According to DFT-PBEsol, ordered Sn0.25Ge0.75S1.5Se0.5 (P1) has a bulk modulus of 18 GPa.
When AgInS2 (I-42d) is measured, the volume is 24.16 Å³/atom (diffraction). According to PET-OMAD-S (machine-learned potential), tetragonal AgInS2 has a volume of 23.9 Å³ per atom.
At the DFT-PBE level, the (010) surface of Hf3SiO8 (Cmmm) (9.9 Å film) (remark: doubtful: it includes the strain energy of another functional's geometry) shows a surface energy of 0.95 J/m².
Measurements on bulk Si (diamond, Fd-3m) find a band gap of 1.11 eV (298 K). At the HSE06@PBE level, the (001) surface of diamond cubic Si (Fd-3m) (8.2 Å film, hydrogen-capped) shows a computed band gap of 2.16 eV.
According to DFT-PBE, Mg2PdAg (Cmmm) (ε_biaxial = +1.2%, strain plane (110)) has a lattice constant a of 4.539 Å, a lattice constant b of 4.627 Å and a lattice constant c of 6.722 Å.
According to PBE+D3(BJ), TaPbPCl (P3m1) has a volume of 22.5 Å³ per atom.
At the DFT-PBE level, a substitutional yttrium impurity at the calcium site (next to 1 Ca, 12 Mg and 3 Sr) in ordered Sr0.25Ca0.75Mg2 (P3m1) (substitution level 1/9) shows a density of states within about 0.4 eV of the Fermi level of 0.724 states/eV per atom.
According to DFT-PBE, the CoNiGeSi(010) surface (Pmn2_1) (5.3 Å thin film) has a surface energy of 1.96 J/m².
At the DFT-PBE level, the WPdSi(010) surface (Pnma) (5.5 Å thin film) shows a computed band gap of 0.00 eV.
According to DFT (LDA), a neutral missing sulfur atom (site 6 of 6) in ScTaS6 (Pm) (supercell of 32 atoms) (remark: doubtful: the moment doesn't fit the electron count, so bands are partly filled on this k-mesh) has a net spin moment of the cell of 1.391 μB and a largest spin moment on one atom of 0.255 μB.
According to DFT-PBE, a substitutional tellurium impurity at the bismuth site in Ga2SbBi (R3m) (25% Te doping) has a density of states within about 0.4 eV of the Fermi level of 0.182 states/eV per atom.
According to DFT-PBEsol, SrPd2As2 (I4/mmm) has a density of states within about 0.4 eV of the Fermi level of 0.413 states/eV per atom.